Pt3Ta (space group Pmmn, #59) by r²SCAN, from the Fermi surface -> average plasma frequency 3.79 eV
Ti4CNF4 (space group P2/m) by PBEsol -> net spin moment 0.0 μ_B/atom
AlCl4Li (space group I-4, #82) by r²SCAN -> volume per atom 27 Å³/atom; vs experiment: AlCl4Li (P21/c): volume 24.63 Å³/atom (diffraction)
Cu3NaS (space group P4/nmm, #129) by r²SCAN+rVV10, from the Fermi surface -> average plasma frequency 3.04 eV
LuSeCl (space group Pmmn) by r²SCAN+D4 -> volume per atom 27 Å³/atom
Ca2I5SbSn (space group P3m1, #156) by r²SCAN+rVV10 -> enthalpy of formation -1.3 eV/atom
B2LiNbO6 (space group R-3, #148) by r²SCAN -> net spin moment 0.0 μ_B/atom
LiPt2Tc3 (space group P-6m2, #187) by r²SCAN -> volume per atom 14 Å³/atom
As2AuCd4K (space group R-3m, #166) by r²SCAN -> net spin moment 0.0 μ_B/atom
Ag2As2Th (space group P-3m1, #164) by DD-r²SCANH with spin-orbit coupling -> computed Eg 1.3 eV
ScAlMoO6 (space group P312) by r²SCAN+U -> net spin moment 0.0 μ_B/atom
F6MgMn2 (space group R3, #146) by r²SCAN+U -> computed Eg 4.2 eV